At the r2SCAN level, Ca2Zn in I4/mcm (remark: doubtful) shows a density of states within about 0.4 eV of the Fermi energy of 0.804 states/eV per atom.
According to PET-OMat-S (machine-learned potential), rhombohedral S4 Sn5 Te1 in R-3m (remark: without LO-TO splitting) has a highest-frequency Γ mode without LO–TO splitting of 216 cm^-1.
According to r2SCAN, rhombohedral cesium beryllium antimonide Cs4BeSb2 in R-3m (in the Cs4BeAs2 lattice) (remark: without LO-TO splitting) has a highest-frequency Γ mode without LO–TO splitting of 789 cm^-1.
In experiments on unstrained Al2O3 (sapphire, R-3c), the thermal conductivity is 0.35 W/(cm K) (300 K). At the PBEsol level, theta-Al2O3 in C2/m (+1.6% uniaxial strain along [100]) shows a wavenumber of the lowest-lying optical phonon at the Brillouin zone centre (negative if imaginary) of 184.2 cm^-1, a Tr(κL)/3 at 300 K of 35.33 W/mK and a directionally averaged lattice thermal conductivity at 300 K without isotope scattering of 35.39 W/mK.
At the r2SCAN level, tetragonal Ca-Cu-Zn compound Ca4CuZn in P4/mmm shows an E_f of -0.1 eV/atom.
At the PBEsol level, hexagonal N2 S1 Sn1 Y4 in P-6m2 shows an E_f of -1.6 eV/atom.
Experimentally, Ag3AuSe2 (I4132) has a band gap of 0.9 eV (powder, diffuse reflectance). At the LDA (VWN) level, rhombohedral silver gold selenide Ag3AuSe2 in R-3m shows a computed energy band gap of 1.2 eV.
At the HSE06 level, Zn4S3Te in R3m (-4.5% uniaxial strain along [0001], other dimensions held) shows a wavenumber of the lowest-lying optical phonon at the Brillouin zone centre (negative if imaginary) of 39.27 cm^-1.